Simulation summary

Crystal	Space group	Case	Functional	Remark	Cell volume per atom [A^3/atom]	experiment
Mg3La3Pt2Pd	P-62m	-	MS1	-	23	-
Ag2CoGeSe4	#31	-	HISS	not the ground state	25	-
In2AlTeSe2	#8	(001)-plane biaxial strain: -2%	rev-vdW-DF2	-	29	-
CoRu6	#166	-	DFT (PBEsol)	-	13	-
YCoAlGa	#36	-	vdW-DF-cx	-	17	-
CoNi3Cu2	#156	uniaxial strain ∥ [11-20]: +2.4%	DFT (PBEsol)	-	11	-
Na3Mn2BiO6	C2	+0.75% biaxial strain in the (001) plane	DFT (PBEsol)	-	12	-
La2ErAg	#139	-	DFT (PBEsol)	-	29	-
Cr2PdTe6	#162	uniaxial strain ∥ [11-20]: +1%	rev-vdW-DF2	-	25	-
HgPbSSe	#10	at p = 1.5 GPa	PET-MAD-S 1.6 (machine-learned potential)	-	26	-
BaCaP	#129	-	DFT (PBEsol)	-	29	-
PbSnO3	#12	(001)-plane biaxial strain: +0.75%	r2SCAN+rVV10	-	15	unstrained PbSnO3 (Fd-3m): volume 15.39 Å³/atom (diffraction)
Sc2S2Se	Immm	-	MS-PBEl	-	24	-
PtPd2Au	P4/mmm	+1% biaxial strain in the (001) plane	DFT (PBEsol)	-	15	-
LaAsO3	#160	-	r2SCAN+D3(BJ)	doubtful: it relaxed to a cell whose proportions differ from the given one's by over 8%	20	-
TiSi3O8	Cmmm	-	PET-MAD-S 1.6 (machine-learned potential)	-	8	-
SnSSe	#24	-	DFT (PBEsol)	-	29	-
Zr2PdSi2	#71	at p = 1.5 GPa	CHGNet 0.3.0 (machine-learned potential)	-	17	-
Hg4CdS3Se2	R3m	-	PET-MAD-S 1.6 (machine-learned potential)	-	22	-
Sn4SiCGe4	#1	-	GFN1-xTB (tight binding)	-	23	-
TiTa2NbS8	#10	-	HSE06+D3(BJ)	-	18	-
MgAl2O4 spinel	#227	(110)-plane biaxial strain: -1%	MACE-MPA-0 (machine-learned potential)	-	10	unstrained MgAl2O4 (Fd-3m): volume 9.42 Å³/atom (diffraction)
Cd2SeTe	#156	-	r2SCAN meta-GGA	-	32	-
Zr5Se4	#87	uniaxial strain ∥ [110]: -2%	PET-MAD-S 1.6 (machine-learned potential)	-	22	-